First-principles data

PBEsol predicts that VTaSi4 in Amm2 has a density of states within about 0.2 eV of the Fermi energy of 0.572 states/eV per atom.

PBE gives wurtzite zinc monosulfide (-3.6% biaxial strain in the (11-20) plane) a static dielectric constant ε_0 of 8.9. In experiments on unstrained ZnS (F-43m), the static permittivity is 8.9 (300 K, oscillator fit to infrared reflectivity).

SevenNet-0 (machine-learned potential) predicts that cubic Lu3PbS4 in Pm-3m (on the lattice of Lu3ScS4) (remark: without LO-TO splitting) has a highest-frequency Γ mode without LO–TO splitting of 316 1/cm.

LDA gives Ga5Al2P2As5 in R3m a cell volume per atom of 21.5 Å³/atom.

r2SCAN gives WMo3Si8 in C2/m (+0.8% biaxial strain in the (001) plane) a density of states within about 0.4 eV of the Fermi energy of 0.099 states/eV per atom, a strain energy of 2.728 meV atom⁻¹ and an average in-plane stress (tensile positive) of 4.155 GPa.

SCAN gives monoclinic ordered Hf0.25Zr0.5Ti0.25N in C2/m a density of states within about 0.2 eV of the Fermi energy of 0.364 states/eV per atom.

PET-OMat-S (machine-learned potential) predicts that tetragonal CoO2SeSr in P4/mmm has an ω_max(Γ) of the simulation cell of 285.6 1/cm.

rSCAN predicts that a 2D sheet of ReS4Ti has a density of states within about 0.2 eV of the Fermi energy of 0.269 states/eV per atom.

r2SCAN gives Hf3ZrO8 in P2/m a cell volume per atom of 12.5 Å³/atom.

PBEsol predicts that monoclinic ordered Hf0.5Ti0.5O2 in Pc has a volumetric mass density of 7.487 g/cm³, an average nearest-neighbor distance of 1.909 Å, a lattice parameter a of 4.934 Å, a unit-cell parameter b of 4.950 Å, a cell length c of 5.311 Å and a lattice parameter β (conventional cell) of 96.72 deg. As measured, Hf0.5Ti0.5O2 (Pbcn) has a density of 7.21 g/cm³.

r2SCAN gives Hf2ZrTiO8 in Cm (-1% biaxial strain in the (010) plane) a m_h* (harmonic average over directions) of 2.746 m0, a strain energy of 3.229 meV atom⁻¹ and an average in-plane stress (tensile positive) of -3.746 GPa.

PET-OMat-S (machine-learned potential) gives tetragonal Al2GaN4Y in P-42m a shear modulus (VRH average) of 58.35 GPa, a Hill-averaged Young's modulus of 155.4 GPa, an elastic tensor component C11 of 211.9 GPa, an elastic tensor component C12 of 122.7 GPa, an elastic tensor component C13 of 125.6 GPa and an elastic tensor component C33 of 215.2 GPa.

PBEsol gives cubic SrTiO3 in Pm-3m (remark: without LO-TO splitting) a highest-frequency Γ mode without LO–TO splitting of 535 1/cm. As measured, it has a highest zone-centre phonon of 546.1 cm⁻¹ (cubic perovskite, single crystal, 300 K, FTIR reflectivity).

PBEsol predicts that tetragonal Pb2Pd in I4/mcm (at 0.5 GPa) has a density of states within about 0.2 eV of the Fermi energy of 0.487 states/eV per atom and a melting point of 782.2 K. In the lab, Pb2Pd (I4/mcm) at ambient pressure shows a melting point of 735 K.

PET-OMAD-S (machine-learned potential) gives orthorhombic Ag2AuSn3 in Fmm2 (-3% uniaxial strain along [100], other dimensions held) a strain energy of 6.365 meV atom⁻¹ and a σ (uniaxial, tension positive) of -3.362 GPa.

PBEsol gives tetragonal Os2Si2Th in I4/mmm (+1.5% uniaxial strain along [001]) a lowest optical phonon frequency at Γ (imaginary shown as negative) of 96.76 1/cm.

PBE predicts that monoclinic Ag3Cr2Mg4 in C2/m has a magnetic moment of 0.00 μB per atom.

MACE-MPA-0 (machine-learned potential) gives monoclinic ClCsO3 in P2_1/m a ΔE_f of -0.94 eV/atom. Experimentally, ClCsO3 (R3m) has a formation enthalpy of -395.8 kJ/mol (single crystal, 298 K).

PBE gives MgAgZnSn in F-43m a density of states within about 0.2 eV of the Fermi energy of 0.462 states/eV per atom and an average band velocity magnitude at E_F of 10.45 10⁵ m/s.

PBE gives cubic BaSnO3 in Pm-3m a ΔE_f of -2.23 eV/atom.

r2SCAN predicts that rhombohedral BGaPSb in R3m has a ΔE_f of -0.12 eV/atom.

r2SCAN predicts that orthorhombic ordered Sn0.5Ge0.5O2 in Pnc2 has a ΔE_f of -1.82 eV/atom.

r2SCAN predicts that PbFCl-type BaFI (-0.75% uniaxial strain along [110]) has a cell volume per atom of 29.3 Å³/atom. Experiment gives unstrained BaFI (P4/nmm) a volume of 28.74 Å³/atom (diffraction).

mBJ gives alpha-cadmium indium selenide (remark: doubtful) a m_h* (harmonic average over directions) of 0.552 m0.

PET-MAD-S 1.6+D3(BJ) (machine-learned potential) predicts that trigonal LiO2Sb in P3m1 (at 1 GPa) (remark: doubtful: it relaxed to a cell whose proportions differ from the given one's by over 8%) has a cell volume per atom of 15.6 Å³/atom.

Stillinger-Weber (force field) gives trigonal Cd6SSe4Te in P3m1 a shear modulus (VRH average) of 29.27 GPa, a Hill-averaged Young's modulus of 73.89 GPa, an elastic tensor component C11 of 90.82 GPa, an elastic tensor component C12 of 32.80 GPa, an elastic tensor component C13 of 29.95 GPa and an elastic tensor component C33 of 99.01 GPa.

PBEsol gives LuAu2B2C in I4/mmm a ΔE_f of -0.11 eV/atom.

PBE predicts that cubic BaClI in F-43m has a calculated minimum direct energy gap of 4.511 eV.

PBE predicts that monoclinic GeNiRuSi in Pm (-1% biaxial strain in the (001) plane) has a lattice parameter a of 5.620 Å, a unit-cell parameter b of 3.078 Å, a cell length c of 6.250 Å, a volumetric mass density of 8.001 g/cm³, an average nearest-neighbor distance of 2.370 Å and a distance from silicon to the closest atom in its first coordination shell of 2.330 Å.

PBE+rVV10L predicts that P2Se5 in Fdd2 (+2.4% biaxial strain in the (100) plane, other dimensions held) has a m_e* of 0.55 m0.

PBEsol gives tetragonal CuPtZr2 in P4/mmm a cell volume per atom of 17.5 Å³/atom.

MACE-MPA-0 (machine-learned potential) gives rhombohedral N5W3Zr2 in R-3m a bulk modulus B of 226 GPa.